{"compound": "trigonal Ti3VAl2C2", "space_group": "No. 156", "method": "MACE-MPA-0 (machine-learned potential)", "average volume per atom [A^3/atom]": 13.3}
{"compound": "tetragonal AgCd2GaTe4", "space_group": "No. 121", "system": "(001) biaxial strain, ε = -0.5%", "method": "r2SCAN", "average volume per atom [A^3/atom]": 32.8}
{"compound": "tetragonal ordered ZrIn0.5Al0.5", "space_group": "No. 119", "method": "MACE-MPA-0 (machine-learned potential)", "average volume per atom [A^3/atom]": 20.7}
{"compound": "monoclinic SiTeH2", "space_group": "No. 8", "method": "optB88-vdW", "average volume per atom [A^3/atom]": 23.8}
{"compound": "TaSn2", "space_group": "I4/mcm", "method": "PET-OMat-S (machine-learned potential)", "average volume per atom [A^3/atom]": 22.9, "observed": "TaSn2 (Fddd): volume = 22.04 Å³/atom (diffraction)"}
{"compound": "monoclinic silicon disulfide (SiS2)", "space_group": "No. 9", "method": "optB88-vdW", "average volume per atom [A^3/atom]": 23.1, "observed": "SiS2 (I-42d): volume = 21.34 Å³/atom (diffraction)"}
{"compound": "rhombohedral W2GaC", "space_group": "No. 160", "method": "MACE-MPA-0 (machine-learned potential)", "average volume per atom [A^3/atom]": 13.1}
{"compound": "SiTeS4", "space_group": "P2/m", "method": "HSE06+D3(BJ)", "average volume per atom [A^3/atom]": 20.2}